Calculated properties

r²SCAN predicts that GeReO₄ (P2/c, no. 13) has a bulk modulus of 249 GPa.
r2SCAN+rVV10 gives Hg₂TeAt₂ (P3, no. 143) a density of 7.44 g/cm³ and an energy above competing phases of 94 meV/atom.
r2SCAN+rVV10 predicts that Y₂Bi₂Th₃O₁₂ (I4/mmm, no. 139) has a net magnetic moment of 0.0 μB/atom.
an optimally tuned hybrid with spin-orbit coupling predicts that BaHgSe2 (Amm2) has a calculated band gap of 2.2 eV. Experiment gives BaHgSe2 (Pmc21) a band gap of 1.56 eV (optical diffuse reflectance spectroscopy).
r²SCAN gives BaYCuS₃ (Cmcm, no. 63) a net magnetic moment of 0.0 μB/atom.
r2SCAN+rVV10 predicts that Rb₃NaBe₄As₄ (Cm, no. 8) has a volume of 25 Å³/atom.
HSE gives TlAsSe₂ (R-3m, no. 166) a calculated band gap of 0.4 eV.
r2SCAN+rVV10 predicts that CsSr₂Cl₅ (P4/mmm, no. 123) has a formation energy of -2.6 eV/atom.
r2SCAN+U predicts that CsNi₂F₈ (P2/m, no. 10) has a volume of 16 Å³/atom.
r²SCAN predicts that YBiTe3 (R3m) has an electronic permittivity by r2SCAN of 13.20.
r2SCAN+rVV10 predicts that BaAlSn (P-6m2, no. 187) has a volume of 32 Å³/atom.
r2SCAN+rVV10 predicts that KAgO (I4/mmm, no. 139) has a calculated band gap of 1.9 eV.
r2SCAN+U gives BaSr₃Co₄O₁₂ (P-1, no. 2) a formation energy of -1.9 eV/atom.
GGA-PBEsol predicts that CoRhZn₂ (Fm-3m, no. 225) has a volume of 12 Å³/atom.
GGA-PBE predicts that Zr4Nb5Ga (P4mm) has a volume of 20 Å³/atom.
r2SCAN+D4 with independent particles and HSE06's gap, where absorption reaches 1 per μm gives (P4S4)(NH3)2 (P1) (gap: HSE06, wavelength: 589, thickness: 500) (remark: by direct transitions alone, 0.34 eV above the indirect gap) a photon energy at which absorption reaches 1 per μm of 3.56 eV.